Relaxed structures from a DFT study of B on Mo's site in MoSe2 (P63/mmc)

They can include metastable forms and reference structures, such as a clean host or a free molecule. Learned potentials proposed many of the starting structures, and made any amorphous part.

A periodic cell (BMo17Se36, charge -3), relaxed in DD-RSH-CAM:
54
Lattice="9.916 0 0 4.958 8.5875 0 0 0 13.0926" pbc="T T T"
Se 1.749 0.882 1.504
Se 9.901 3.946 1.501
Se 5.054 0.956 1.579
Se 3.276 3.803 1.571
Se 6.6 3.783 1.604
Se 4.918 6.686 1.605
Se 8.301 6.707 1.56
Se 11.614 6.772 1.585
Se 8.771 1.249 2.217
Mo 3.352 1.87 3.167
Mo 4.931 4.755 3.216
Mo 8.216 4.822 3.172
Mo 11.554 4.828 3.163
Mo 6.624 7.559 3.175
Mo 9.923 7.643 3.229
Mo 6.56 1.927 3.336
Mo 13.214 7.581 3.339
B 9.646 1.75 4.037
Se 1.516 0.962 4.684
Se 9.858 3.693 4.686
Se 3.249 3.788 4.803
Se 8.259 6.678 4.848
Se 4.896 0.944 4.913
Se 6.598 3.873 4.864
Se 4.996 6.637 4.87
Se 11.525 6.633 4.907
Se 8.161 0.893 5.11
Se 3.307 1.91 8.175
Se 6.611 1.915 8.174
Se 9.928 1.917 8.175
Se 4.96 4.772 8.172
Se 8.274 4.777 8.179
Se 11.57 4.769 8.176
Se 6.617 7.639 8.175
Se 9.918 7.638 8.177
Se 13.23 7.631 8.172
Mo 1.662 0.959 9.823
Mo 4.964 0.964 9.817
Mo 8.276 0.961 9.805
Mo 3.314 3.821 9.815
Mo 6.619 3.826 9.814
Mo 9.925 3.825 9.826
Mo 4.97 6.683 9.815
Mo 8.268 6.689 9.82
Mo 11.579 6.683 9.814
Se 3.312 1.909 11.466
Se 6.623 1.91 11.452
Se 9.917 1.907 11.462
Se 4.966 4.773 11.462
Se 8.265 4.775 11.464
Se 11.574 4.777 11.464
Se 6.613 7.638 11.467
Se 9.925 7.638 11.459
Se 13.229 7.64 11.451
